First-principles data

crystal; symmetry; system; functional; remark; result; measured
La2NCl3; Ibam; +1% biaxial strain in the (001) plane, other dimensions held; PBEsol; -; calculated minimum direct energy gap 3.392 eV; -
As4 Ga1 In3; #160; -; PET-OMat-S (machine-learned potential); -; ΔEf -0.24 eV per atom; -
Ga1 In1 Pt1; #216; -; r2SCAN; -; ΔEf -0.56 eV per atom; -
Ca1 O4 S1; #216; +0.5% [001] uniaxial strain; PBEsol; -; cell volume per atom 25.2 Å3/atom; unstrained Ca1 O4 S1 (Cmcm): volume = 12.73 Å³/atom (diffraction)
As1 Ga1 In1 N1; #8; -; PET-MAD-S 1.6 (machine-learned potential); -; Debye temperature derived from elastic moduli 321.8 K; -
nickeline (NiAs); P63/mmc; -3% biaxial strain in the (0001) plane, other dimensions held; PBEsol; -; softest optical mode frequency at q = 0 (negative if unstable) 153.7 cm⁻¹; -
As2 Mg4 S1; #156; -; SevenNet-0 (machine-learned potential); -; cell volume per atom 27.7 Å3/atom; -
L12 TaIr3; Pm-3m; -; PBEsol; -; "density ρ 21.45 g cm⁻³; average nearest-neighbor distance 2.747 Å; lattice parameter a 3.885 Å; mean distance between the iridium site and the 12 closest atoms 2.747 Å"; density = 20.6 g/cm³ (approximate), a = 3.886 Å (diffraction)
AuCu3-type ThSn3; -; under biaxial strain of -3% in the (001) plane; PBEsol; -; softest optical mode frequency at q = 0 (negative if unstable) 73.02 cm⁻¹; -
rutile TiO2; -; under biaxial strain of +1.5% in the (001) plane; PBE; -; "strain energy Es 4.408 meV atom⁻¹; mean in-plane stress σ∥ (positive = tensile) 4.710 GPa"; -
ZnHfO3; R3c; -; PBE0@PBE; -; calculated minimum direct energy gap 5.903 eV; -
Co3 Pd2; #166; (001) biaxial strain, ε∥ = +1.6%, ε⊥ = 0; PBEsol; doubtful; strain energy Es 9.659 meV atom⁻¹; -